Task: estimate the MS0 result for the Rh-In compound Rh₃In (I4/mmm) (remark: doubtful: it includes the strain energy of another functional's geometry).
Answer: formation energy -0.2 eV per atom

Task: estimate the TM result for hafnium zirconium nitride (Hf₂Zr₃N₄) (P3̄m1) (remark: doubtful: it includes the strain energy of another functional's geometry).
Answer: formation energy -1.7 eV per atom

Task: estimate the r2SCAN+D3(BJ)-ATM result for the Ba-Sr-In compound Ba₃Sr₂In₄ (P3̄m1).
Answer: formation energy -0.5 eV per atom

Q: What does SevenNet-0 (machine-learned potential) give for the Pd-Pt-In compound Pd₄Pt₄In (I4/mmm)?
A: The formation energy is -0.2 eV per atom.

Q: What does PET-OMat-S (machine-learned potential) give for sodium tin chloride (Na₂SnCl₄) (Cmmm)?
A: The formation energy is -1.6 eV per atom.

Q: What does optPBE-vdW give for cesium yttrium thallium selenide (CsY₂TlSe₄) (P6̄m2) (remark: doubtful: it includes the strain energy of another functional's geometry)?
A: The formation energy is -1.7 eV per atom.

Measurements on Pd2In (Pnma) find a formation enthalpy of -181.2 kJ/mol (powder, 320 K, liquid-tin solution calorimetry).
Q: What does BLYP give for the Pd-In compound Pd₂In (C2/m) (remark: doubtful: it includes the strain energy of another functional's geometry)?
A: The formation energy is -0.3 eV per atom.

Q: What does optB86b-vdW give for the Au-Ag compound Au₂Ag (I4/mmm) (remark: doubtful: it includes the strain energy of another functional's geometry)?
A: The formation energy is 0.0 eV per atom.